First-principles data

We ran r2SCAN meta-GGA on ordered Si0.5Sn0.5 (space group P-4m2, tetragonal) (remark: doubtful) and found that its lattice thermal conductivity κL along c at 300 K is 11.28 W/(m K). We ran r2SCAN meta-GGA on Cd3Zn4S6Se (space group R3m) (remark: without LO-TO splitting) and found that its highest phonon wavenumber at q = 0 (without LO–TO splitting) is 339 cm-1. We ran r2SCAN meta-GGA on Zn2GeSiSbP3 (space group P1) (on the lattice of Zn2SnSiSbP3) (remark: without LO-TO splitting) and found that its highest phonon wavenumber at q = 0 (without LO–TO splitting) is 418 cm-1. When Cd2HgS2Te (space group Imm2, orthorhombic) is calculated with DFT (PBEsol), the K0 is 53 GPa. When Sn2GeSi (space group Fmm2) is calculated with PET-MAD-S 1.6 (machine-learned potential), the G_Hill is 23.20 GPa, the Young's modulus (Voigt–Reuss–Hill average) is 60.37 GPa, the νH is 0.301, the hardness (Vickers, empirical estimate) is 3.503 GPa, the polycrystalline P-wave velocity is 4.138 km/s and the shear sound speed (polycrystalline) is 2.207 km/s. We ran DFT (PBEsol) on W2Nb5 (space group R-3m, rhombohedral) (at the lattice parameters of Ta2Nb5) and found that its minimum optical phonon frequency ω_min at the Γ point (imaginary modes negative) is 121.5 cm-1. When LaBS3 (space group C2/m) is calculated with r2SCAN meta-GGA, the a is 10.35 Å, the unit-cell parameter b is 8.309 Å, the unit cell dimension c is 4.575 Å, the mass density is 4.152 g/cm³, the average nearest-neighbour interatomic distance is 2.124 Å and the lattice angle β of the conventional cell is 91.94 degrees. When CdI2-type NiO2 (uniaxial strain ∥ [1-100]: +0.8%) is calculated with DFT-LDA (remark: doubtful: it relaxed to a cell whose proportions differ from the given one's by over 8%), the cell volume per atom is 9.3 Å³ per atom. When ZrPtGe (space group P-62m, hexagonal) (at the lattice parameters of ZrNiGe) is calculated with DFT-LDA, the calculated band gap Eg is 0.00 eV. We ran r2SCAN meta-GGA on TiTa3C2P2 (space group P3m1, trigonal) and found that its bulk resistivity at room temperature is 16.2 μΩ cm. We ran r2SCAN meta-GGA on Li2BaMg2Ge2 (space group R-3m) and found that its DOS within ~0.2 eV of EF is 0.066 states/eV per atom. We ran HSE06 hybrid DFT on ordered In0.25Ga0.25Al0.5N (space group P-42m, tetragonal) and found that its calculated band gap Eg is 3.12 eV. When CaO (Fm-3m) is measured, the volume is 13.97 Å³/atom (293 K, diffraction). When rock-salt CaO (space group Fm-3m) is calculated with DFT (PBEsol), the cell volume per atom is 13.6 Å³ per atom. We ran DFT (PBEsol) on CuAuSn (space group F-43m) (remark: without LO-TO splitting) and found that its highest phonon wavenumber at q = 0 (without LO–TO splitting) is 161 cm-1. We ran DFT (PBEsol) on ScIn2AuO6 (space group P-1) and found that its cell volume per atom is 12.1 Å³ per atom. We ran DFT (PBEsol) on KCuO2 (space group Cmcm, orthorhombic) (remark: without LO-TO splitting) and found that its highest phonon wavenumber at q = 0 (without LO–TO splitting) is 666 cm-1.